Computed values

PET-OMAD-S (machine-learned potential) gives Al5P3Sb2 [R3m, #160] a shear modulus (Hill average) of 32.10 GPa, a Young's modulus (Hill average) of 83.03 GPa, an elastic constant C11 of 110.5 GPa, an elastic constant C12 of 46.11 GPa, an elastic constant C13 of 39.36 GPa and an elastic constant C33 of 133.0 GPa.
PBEsol predicts that molybdenum diphosphide [Cmc21, #36] (+6.75% shear strain between [001] and [010]) has a density of states within about 0.2 eV of the Fermi level of 0.175 states/eV per atom, a Drude plasma energy (mean over directions) of 2.103 eV, a resistivity times mean free path, ρλ (mean over directions) of 44.74 10⁻¹⁶ Ω m², an energy relative to the unstrained cell of 32.24 meV/atom and a shear stress of 10.55 GPa.
AK13 predicts that Sr2MnSnO6 [I4/m, #87] (+2.4% biaxial strain in the (001) plane, other dimensions held) has a magnetic moment of 0.30 μB per atom.
RPA@r2SCAN gives V2Al [I4/mmm, #139] a formation energy of -0.20 eV per atom.
vdW-DF3-opt1 gives β-PbO2 [P42/mnm] (+2.4% biaxial strain in the (100) plane) (remark: without LO-TO splitting) a highest zone-center phonon of 591 cm⁻¹. In the lab, unstrained PbO2 (P42/mnm) shows a highest zone-centre phonon of 653 cm⁻¹ (Raman).
HSE06 gives NiNbP2 [P63/mmc, #194] (on the lattice of NiMoP2) a density of states within about 0.2 eV of the Fermi level of 0.290 states/eV per atom.
SG4 gives Ba6MgZnO8 [R32] (remark: without LO-TO splitting) a highest zone-center phonon of 638 cm⁻¹.
r2SCAN predicts that In2BP3 [Imm2, #44] has a hole mass (harmonic mean over directions) of 0.191 m_e.
PBEsol+DMFT predicts that tetragonal perovskite monostrontium ruthenate [I4/mcm, #140] has a largest lasting moment of a d shell in the paramagnet of 1.196 μB, a largest instantaneous moment of a d shell of 1.845 μB and a mass enhancement of the quasiparticles of 2.574.
LDA predicts that magnesium carbodiimide [R-3m, #166] has a volume of 10.6 Å³ per atom.
HSE06 gives Na2LiTaS4 [P-42m] (-1% uniaxial strain along [100]) a calculated band gap of 4.18 eV.
SevenNet-l3i5 (machine-learned potential) gives HfTaMo2C4 [Cmmm, #65] a shear modulus (Hill average) of 120.0 GPa, a Young's modulus (Hill average) of 315.5 GPa, a Poisson's ratio (Hill average) of 0.315, a longitudinal speed of sound in a polycrystal of 6.301 km/s, a transverse speed of sound in a polycrystal of 3.272 km/s and an elastic Debye temperature of 488.7 K.
LDA predicts that Cd4BeSeTe4 [I-4m2, #119] has a hole mass (harmonic mean over directions) of 0.175 m_e.
r2SCAN predicts that CoPt3Al4 [R3] (at 6 GPa) has a density of states within about 0.2 eV of the Fermi level of 0.568 states/eV per atom.
r2SCAN+SOC predicts that CaNb2Pt2 [I4/mmm, #139] has a formation energy of -0.46 eV per atom.
r2SCAN gives Ag2CdSiSe3Te [Cm, #8] (+3% biaxial strain in the (100) plane) a volume of 27.9 Å³ per atom.
HSE06 gives magnesium metasilicate ilmenite (+4.5% uniaxial strain along [0001]) a calculated smallest direct gap of 7.736 eV. Measurements on unstrained MgSiO3 (enstatite, Pbca) find a band gap of 8.8 eV (300 K, normal-incidence specular reflectance).
rev-vdW-DF2 gives AlB2N3 [Cm, #8] a lowest optical phonon at the zone centre (negative if imaginary) of 153.1 cm⁻¹, a mean lattice thermal conductivity at 300 K of 162.7 W/(m K) and a mean lattice thermal conductivity at 300 K with a single isotope of each element of 169.7 W/(m K).
PET-OMAD-S (machine-learned potential) gives WRu2Zn [Fm-3m, #225] a volume of 13.8 Å³ per atom.
r2SCAN gives Sr2BiSbO6 [R-3, #148] a lattice constant a of 6.005 Å, a lattice constant c of 14.22 Å, a density of 6.755 g/cm³, a mean distance to the nearest neighbour of 2.131 Å, a shortest distance from Bi to its first shell of neighbours of 2.329 Å and a longest distance from Bi to its first shell of neighbours of 2.329 Å.
PBEsol gives W5Ru3 [Pm] a density of states within about 0.2 eV of the Fermi level of 0.826 states/eV per atom, a shear modulus (Hill average) of 104.4 GPa, a Young's modulus (Hill average) of 282.4 GPa, a Poisson's ratio (Hill average) of 0.353, a longitudinal speed of sound in a polycrystal of 5.216 km/s and a transverse speed of sound in a polycrystal of 2.488 km/s.
r2SCAN+D3(BJ) gives InGaAl2O6 [R3m, #160] a lowest optical phonon at the zone centre (negative if imaginary) of 101.1 cm⁻¹, a mean electronic relative permittivity of 3.572, a long-wavelength refractive index (mean over directions) of 1.890 and a birefringence (extraordinary less ordinary index) of -0.039.
HSE06 gives WAlS4 [Cmmm, #65] a calculated band gap of 0.00 eV.
BLYP predicts that Zr2AlN [R-3m, #166] has a volume of 17.1 Å³ per atom.